DFT results

Sr2MgP2 (strontium magnesium phosphide) (Cmc2_1) | r2SCAN | formation energy: -1.24 eV per atom
K2SICl3Br2 (Fmm2) | MACE-MPA-0+D3(BJ) (machine-learned potential) | volume: 30.1 Å³ per atom
Zr-Fe-Au compound ZrFe4Au (F-43m), under biaxial strain of -1.5% in the (001) plane | HISS | density of states within about 0.2 eV of the Fermi level: 0.395 states/eV per atom | spin polarisation near the Fermi level: 13.71 % | largest spin moment on one atom: 3.106 μB | energy relative to the unstrained cell: 4.130 meV/atom | mean in-plane stress, positive in tension: -3.361 GPa
stannite Cu2ZnSiTe4 (I-42m), -1.2% biaxial strain in the (100) plane | r2SCAN | volume: 26.3 Å³ per atom
NiSnO2 (nickel tin oxide) (P6_3/mmc) | r2SCAN (remark: not the ground state) | density: 6.917 g/cm³ | mean distance to the nearest neighbour: 2.047 Å | lattice constant a: 3.076 Å | lattice constant c: 12.27 Å | mean distance from the Ni site to its 6 nearest neighbours: 2.044 Å
SrPt2Cu3 (P6/mmm), on the lattice of SrPt2Au3 | HSE06 (remark: without LO-TO splitting) | highest zone-center phonon frequency: 131 cm⁻¹
Co2Zn2Ge (cobalt zinc germanide) (P-3m1), under uniaxial strain of -0.8% in the [11-20] direction | HSE06 | density of states within about 0.2 eV of the Fermi level: 0.372 states/eV per atom | energy relative to the unstrained cell: 0.499 meV/atom | uniaxial stress, positive in tension: -1.469 GPa
WRh3 (Pm-3m) | AM05 | bulk modulus: 331 GPa
B2 TiRu (Pm-3m), under uniaxial strain of -3% in the [111] direction | r2SCAN | volume: 14.3 Å³ per atom [experiment: unstrained TiRu (Pm-3m): volume = 14.47 Å³/atom (diffraction)]
AgCd2InS4 (I-42m) | r2SCAN | hole mass (harmonic mean over directions): 0.391 m_e
ordered In0.4Al0.6P0.2As0.8 (I-4m2), at 6 GPa | r2SCAN | volume: 22.7 Å³ per atom
Zn2CdTe3 (zinc cadmium telluride) (Cmc2_1) | r2SCAN | formation energy: -0.56 eV per atom
Sn4SSeTe2 (R-3m), at 3 GPa | PBEsol | volume: 26.4 Å³ per atom
Zr-Ta-Ru compound ZrTaRu2 (Fm-3m) | PBEsol | elastic Debye temperature: 278.4 K
Au-Ni-Sn compound Au2NiSn (P4/mmm) | PBEsol | volume: 16.4 Å³ per atom
PtSi (platinum silicide) (C2/m) | PBEsol | volume: 16.0 Å³ per atom [experiment: PtSi (Pnma): volume = 14.79 Å³/atom (diffraction)]